Simulation summary

Pb4Zr3TiO12 (PZT 75/25) (No. 6) by an optimally tuned hybrid (PBE-based) => tuned share of exact exchange at short range 21.5 %, spread of the Wannier function that it's tuned on 1.61 Å²
Rb3Hg4Bi2 (No. 12), (100) surface plane by PBEsol => surface energy 0.31 J/m²
Pr2Mn3CoGe4 (P-4m2) by r2SCAN (remark: 4f moments left out) => largest atomic moment 3.74 μB, magnetisation 0.28 T, size of the spin polarisation at Fermi level 1 %, lead of parallel spins over the best other order -85 meV per magnetic atom
Er2Co2Al (Immm) by r2SCAN => bulk modulus 91 GPa
Li2BaGa2Ge2 (No. 166) by r2SCAN => density 5.04 g/cm³, energy above competing phases -18 meV/atom, cohesive energy 3.18 eV/atom, states at Fermi level 0.10 per eV per atom
corundum-type diindium trisulfide by HSE06 => formation energy -0.65 eV per atom; vs expt.: In2S3 (I41/amd): formation enthalpy -355.6 kJ/mol (298 K)
Sr2BeN2 (I4/mmm) by AFQMC on the volume (with the RPA's size correction) => bulk modulus by AFQMC 74.9 GPa, volume by AFQMC 17.17 Å³ per atom, correction by AFQMC to the volume -0.3 %
Zn2Fe3CrO8 (No. 166) by r2SCAN+U => shear modulus 76 GPa, Young's modulus 200 GPa
Cd2As2O7 (cadmium diarsenate) (No. 15) by HSE06 => formation energy -1.31 eV per atom
RhPdSb (No. 129) by the relaxation of a second structure type (r2SCAN) => computed change of the functional's gap to the half-Heusler form 0.00 eV, change of volume to the half-Heusler form 6.0 %
half-Heusler VFeSb, (331) surface plane by r2SCAN => surface energy 1.59 J/m²
Li2SnS3 (No. 15) by r2SCAN+rVV10 => computed least direct gap 1.80 eV; vs expt.: band gap 2.38 eV